DFT results

Crystal; Space group; System; Functional; Result; measured
MnCo2Ge; Fm-3m; -; LAK; "density of states within about 0.2 eV of the Fermi energy 0.360 states/eV per atom; mean magnitude of the group velocity on the Fermi surface 5.252 10⁵ m/s; spin polarization P close to the Fermi level 40.10 %; largest on-site spin moment 3.297 Bohr magnetons"; ordered moment = 3.25 μB (for Mn, XMCD)
LaScSe2; R3m; -; HISS; "density of states within about 0.2 eV of the Fermi energy 0.240 states/eV per atom; mean magnitude of the group velocity on the Fermi surface 3.369 10⁵ m/s"; -
LuLaC2; R-3m; -; MS0; density of states within about 0.2 eV of the Fermi energy 1.164 states/eV per atom; -
TaNbCo3Cu; R3m; (0001) biaxial strain, ε = -1.5%; HSE06; "density of states within about 0.2 eV of the Fermi energy 0.475 states/eV per atom; strain energy per atom 7.779 meV per atom; average in-plane normal stress (+ tensile, − compressive) -6.785 GPa"; -
ScZrN2; P4/mmm; -1.5% uniaxial strain along [110]; AM05; "density of states within about 0.2 eV of the Fermi energy 0.220 states/eV per atom; mean magnitude of the group velocity on the Fermi surface 8.791 10⁵ m/s"; -
anti-CdI2-type Ti2O; P-3m1; +4.5% shear strain between [11-20] and [1-100]; rVV10; "density of states within about 0.2 eV of the Fermi energy 0.359 states/eV per atom; mean magnitude of the group velocity on the Fermi surface 3.696 10⁵ m/s; strain energy per atom 9.121 meV per atom; shear stress 5.187 GPa"; -
W2Ni; Cmmm; -; AM05; density of states within about 0.2 eV of the Fermi energy 0.729 states/eV per atom; -
V2AlC MAX phase; P63/mmc; -; LDA; density of states within about 0.2 eV of the Fermi energy 0.565 states/eV per atom; -